Computed values

Calculations on popovite (Cu₅O₂(AsO₄)₂) (temperature: 300) with r2SCAN+U yield a 4-phonon to total scattering rate ratio τ_4ph⁻¹/τ_tot⁻¹ for heat-carrying modes (phonon BTE, r2SCAN+U, 300 K) of 18.0 % and a Λ50 (r2SCAN+U phonon BTE, 300 K) of 15.2 nm. Calculations on In3SbTe2 in P-3m1 with r2SCAN+rVV10 yield a crystal density of 6.92 g/cm3, a ΔE vs. competing phases of 52 meV per atom, an E_coh of 2.93 eV/atom and a N(EF) of 0.24 per eV per atom. Calculations on MAX-phase V₂GaC with r2SCAN, for the best-conducting or the mean polarisation (remark: above a zero of ε1 at 1.39 eV that is too damped to count) yield a lowest plasmon energy (best-conducting or mean polarization) of 14.51 eV. With r2SCAN+rVV10, we obtain for AgMg2InTe4 in I-42m an a-axis lattice thermal conductivity at 300 K (r2SCAN, phonon BTE) of 2.53 W/m·K, a r2SCAN lattice thermal conductivity κL in the b direction at 300 K from the phonon Boltzmann equation of 2.53 W/m·K, a lattice thermal conductivity along [001] at 300 K obtained by solving the BTE with r2SCAN force constants of 2.37 W/m·K, a phonon mean-free-path at a normalised accumulated thermal conductivity of 0.5 at 300 K (Peierls–Boltzmann equation, r²SCAN) of 74.9 nm, a lattice contribution to the thermal conductivity at 300 K (directional average, single isotope per element, r2SCAN + BTE) of 2.50 W/m·K and a r2SCAN BTE 4ph share of heat-carrying phonon scattering at T = 300 K of 29.2 %. When ScNbO4 (P2/c) is measured, the optical gap is 4.8 eV (from a fit with excitons, not a Tauc plot, at room temperature, by diffuse reflectance, on a powder). Calculations on monoclinic wolframite scandium niobate with G0W0 with the Bethe-Salpeter equation (from r2SCAN) yield a calculated optical band gap (G0W0-BSE) of 4.68 eV, a lowest zero-momentum exciton energy EX (G0W0/BSE) of 4.72 eV and a calculated exciton binding energy included in the optical gap of 0.80 eV. Calculations on orthorhombic lithium magnesium germanate (Li₂MgGeO₄) in Pmn2₁ with derived from AMSET without the carriers' screening of phonons (r2SCAN's bands fitted to HSE06's, with spin-orbit coupling), and from the phonons' Boltzmann equation (r2SCAN) yield a ZT_max (p-type, T = 900 K, κph scaled from 300 K) of 0.0196. With PBEsol, we obtain for cubic ScZr₃N₄ in Pm3̄m a net magnetic moment μ of 0.00 μB/atom. With r2SCAN+rVV10, we obtain for monoclinic Ni₂Sb₃Te in Pm a modulus of rigidity (G) of 47 GPa and a modulus of elasticity of 121 GPa. Calculations on HfSb in Cmcm with r2SCAN yield a r2SCAN superconducting coherence length in the clean limit of 960 nm, an intrinsic London penetration depth calculated with r²SCAN of 103 nm, a λep⟨(ħω)²⟩ with the r²SCAN functional of 82 meV² and a logarithmically averaged phonon energy ħω_log of 11.8 meV. With r2SCAN, we obtain for orthorhombic Cu₄Te₅S in Pmmn a r2SCAN plasma frequency of 2.88 eV, a 300 K resistivity of 8-nm-wide square nanowires calculated with the r²SCAN functional of 85.9 μΩ·cm, a phonon contribution to the resistivity at 77 K (Ziman formula, r2SCAN meta-GGA) of 22.50 μΩ·cm, a Drude relaxation time at 300 K of 5.74 fs, a r2SCAN phonon-limited TCR at 300 K of 0.343 % per K and a resistivity ratio of the least conductive to the most conductive direction at the r2SCAN level of 2.38. With r2SCAN+DMFT at 600 K, we obtain for hexagonal Sr₃MnN₃ in P6₃/m a relative resistivity variation (assumed scattering rate 1/τ → 0.1/τ) of 45 % and an electronic thermal conductivity κe in the paramagnetic state at 600 K from DMFT of 2.7 W/m·K. With r2SCAN, we obtain for monoclinic InSi₃C₃N(011) surface in Pm (remark: may be polar) a surface energy per unit area of 2.09 J/m2. Calculations on orthorhombic Sr₄PtCu₃ in Pmm2 (wavelength: 633, thickness: 10) with PBEsol yield a b* component in CIE L*a*b* color space of 11, a chroma √(a*² + b*²) of 11, a solar absorptance αs (flat surface) of 44 %, a luminous transmittance in daylight (10 nm film) of 42 %, a spectral width of the hyperbolic region of 0.00 eV and a polarised reflectance contrast ΔR at 633 nm of 21 points. Calculations on the (0001) surface of Mn2FeTaO6 in R3 with r2SCAN yield a surface energy per unit area of 0.88 J/m2. With r2SCAN, we obtain for tetragonal MgZrAg in P4/nmm a net magnetic moment μ of 0.00 μB/atom. Calculations on orthorhombic LuMg₂Ir(010) surface in Cmcm with r2SCAN yield a surface energy per unit area of 0.93 J/m2. With Boltzmann equation in r2SCAN, we obtain for trigonal SrZn₂N₂ in P3̄m1 a relative coherence contribution to the lattice thermal conductivity at 300 K (BTE, r2SCAN) of 2.78 %, a κL anisotropy (max/min) at 300 K from the r²SCAN phonon BTE of 1.06, a smallest principal value of the lattice thermal conductivity tensor at 300 K from the Boltzmann transport equation with r²SCAN of 8.40 W/m·K, an average relative linewidth ⟨Γ/ω⟩ at 300 K from the r2SCAN phonon Boltzmann equation of 3.22 %, an isotropic average of the lattice thermal conductivity tensor at 300 K (Boltzmann transport, r2SCAN meta-GGA) of 8.58 W/m·K and a r2SCAN orientationally averaged lattice thermal conductivity κ_lat for 20 nm grains at 300 K of 3.88 W/m·K. With r2SCANh, we obtain for SrCa4O5 in C2/m an ion-clamped dielectric constant of 3.39, a frequency of the softest optical mode at the Brillouin-zone center of 133 cm-1 and a top of the phonon spectrum at Γ with the LO–TO correction applied of 562 cm-1. With r2SCAN, we obtain for cubic La₃PbC in Pm3̄m a proportion of the positive part of the thermal expansion coefficient α at 300 K cancelled by phonons with Grüneisen parameter γ < 0, from the r2SCAN functional of 1 % and a r2SCAN full-QHA average linear CTE at 300 K of 7.6 10⁻⁶/K. Calculations on tetragonal Li₄HgBi₃(103) surface in P4/mmm with r2SCAN+rVV10 yield a surface energy per unit area of 0.51 J/m2. Calculations on monoclinic Tm₂Mo₃Si₄ in P2₁/c with r2SCAN yield a crystal density of 8.32 g/cm3, a ΔE vs. competing phases of 7 meV per atom and a N(EF) of 0.29 per eV per atom. With Boltzmann equation in r2SCAN, we obtain for Mg2InAsN4 in Pmn21 a relative coherence contribution to the lattice thermal conductivity at 300 K (BTE, r2SCAN) of 0.41 %, a ratio of the largest to the smallest principal lattice thermal conductivity at 300 K calculated with r2SCAN of 1.32, a κ_lat along the lowest-conductivity axis (T = 300 K, r²SCAN) of 30.63 W/m·K, an average frequency-normalised phonon broadening at 300 K at the r2SCAN level of 0.5 % and an isotropic average of the lattice thermal conductivity tensor at 300 K (Boltzmann transport, r2SCAN meta-GGA) of 37.00 W/m·K. Calculations on rhombohedral Mg₃MoO₆ in R3 with r2SCAN+rVV10 yield a net magnetic moment μ of 0.00 μB/atom. With r2SCAN, we obtain for cubic TmTl₇ in Fm3̄m a crystal density of 11.90 g/cm3, a ΔE vs. competing phases of 28 meV per atom and a N(EF) of 0.46 per eV per atom.